First-principles data

chalcopyrite AgGaS2 (I-42d, #122), -1.5% strain applied along the [001] axis | PBEsol | cell volume per atom 20.9 Å³ per atom; vs lab value: unstrained AgGaS2 (I-42d): volume = 21.30 Å³/atom (diffraction)
CdHgSTe (R3m), -2.4% biaxial strain in the (10-10) plane | MACE-MPA-0 (machine-learned potential) | cell volume per atom 30.9 Å³ per atom
ordered TlI0.5Cl0.5 (Pm, #6) | r2SCAN+rVV10 | cell volume per atom 34.5 Å³ per atom
LaIrCoO6 (P312, #149) | r2SCAN | cell volume per atom 12.7 Å³ per atom
Tl3H2Cl (Immm), at 1.5 GPa | PBEsol | cell volume per atom 19.9 Å³ per atom
Si2CGe (Pmn21, #31), +1.2% strain applied along the [010] axis | HSE06 | cell volume per atom 14.8 Å³ per atom
L10 VPt, +2% strain applied along the [001] axis | r2SCAN | cell volume per atom 14.2 Å³ per atom; vs lab value: unstrained VPt (P4/mmm): volume = 14.08 Å³/atom (diffraction)
SrMg2Sb2O8 (R-3) | PBEsol+D3(BJ) | cell volume per atom 12.8 Å³ per atom
SrCo2Ge2 (Fmmm, #69) | HSE06 | cell volume per atom 17.2 Å³ per atom
B4 MgSe, +0.75% isotropic strain within the (11-20) plane | BEEF-vdW | cell volume per atom 27.4 Å³ per atom
Sr2CdCl6 (P-31m), at 1.5 GPa | rev-vdW-DF2 | cell volume per atom 27.5 Å³ per atom
ordered HfPtZn0.5Hg0.5 (C2/m, #12), +1.6% isotropic strain within the (001) plane | r2SCAN+SOC | cell volume per atom 18.1 Å³ per atom
BaAg2SiS4 (I-42m) | r2SCAN+D3(BJ) | cell volume per atom 22.5 Å³ per atom
ordered In0.75Ga0.25Te0.5S0.5 (Cm, #8) | HSE06+D3(BJ) | cell volume per atom 28.9 Å³ per atom
LaSi3 (Pmmn, #59) | PBEsol | cell volume per atom 19.0 Å³ per atom
Li2Cd2BrCl5 (P1) | r2SCAN | cell volume per atom 22.4 Å³ per atom
TiAs2O6Cl2 (P-3) | HSE06+D3 | cell volume per atom 20.0 Å³ per atom
Sb4S5 (P21, #4), under an applied pressure of 2 GPa | MACE-MPA-0+D3(BJ) (machine-learned potential) (remark: doubtful: it relaxed to a cell whose proportions differ from the given one's by over 8%) | cell volume per atom 24.3 Å³ per atom
ordered YHf0.5Ti0.5NO2 (C2, #5) | MACE-MPA-0 (machine-learned potential) | cell volume per atom 12.6 Å³ per atom
W2GeP (Cmm2, #35) | OFR2 | cell volume per atom 14.5 Å³ per atom
SiO2 (I-42d, #122) | r2SCAN | cell volume per atom 14.9 Å³ per atom; vs lab value: SiO2 (P3121): volume = 12.62 Å³/atom (diffraction)
CdGa3 (P4/mmm, #123) | LDA | cell volume per atom 18.1 Å³ per atom
SnPbCl2I2 (P-1, #2) | rVV10 (remark: doubtful: it relaxed to a cell whose proportions differ from the given one's by over 8%) | cell volume per atom 35.5 Å³ per atom
VW (P4/nmm) | MACE-MPA-0 (machine-learned potential) | cell volume per atom 14.9 Å³ per atom
NbRuP (F-43m, #216) | LDA | cell volume per atom 15.8 Å³ per atom
Ba2MgInZn2Ga4 (C222, #21), -0.5% isotropic strain within the (001) plane | PBEsol | cell volume per atom 22.8 Å³ per atom
Mn2CoGa (F-43m, #216), +3.6% isotropic strain within the (001) plane | LDA (remark: doubtful) | cell volume per atom 11.2 Å³ per atom
Sr4Sb2O (I4mm), -2% uniaxial strain along [001] | PBEsol | cell volume per atom 29.4 Å³ per atom
TaVGe (P4/nmm, #129) | LDA | cell volume per atom 14.7 Å³ per atom
K2TlCl3 (Immm, #71), +1% isotropic strain within the (100) plane | HSE06 | cell volume per atom 33.2 Å³ per atom
ordered Al0.75Ga0.25P0.5As0.5 (Amm2, #38) | PET-OMAD-S (machine-learned potential) | cell volume per atom 21.6 Å³ per atom
MgSc2In (Pmmm, #47) | PBEsol | cell volume per atom 22.0 Å³ per atom